When Ge3Si5 [Cm] (+1.5% uniaxial strain along [100]) is calculated with GGA-PBEsol (remark: without LO-TO splitting), the ω_max(Γ) is 485 cm-1.
We ran GGA-PBE on WC-type molybdenum phosphide (-2.25% equibiaxial strain in (0001), other strain components zero) (remark: without LO-TO splitting) and found that its ω_max(Γ) is 429 cm-1. In the lab, unstrained MoP (P-6m2) shows a highest zone-centre phonon of 409 cm⁻¹ (single crystal, Raman at room temperature).
We ran MACE-MPA-0 (machine-learned potential) on MgCd2SnO4 [P3m1] (remark: without LO-TO splitting) and found that its ω_max(Γ) is 513 cm-1.
When wurtzite aluminum nitride (+0.8% axial strain in the [0001] direction) is calculated with PBEsol+D3 (remark: without LO-TO splitting), the ω_max(Γ) is 723 cm-1. Experiment gives AlN (F-43m) a highest zone-centre phonon of 646 cm⁻¹ (film, infrared spectroscopic ellipsometry).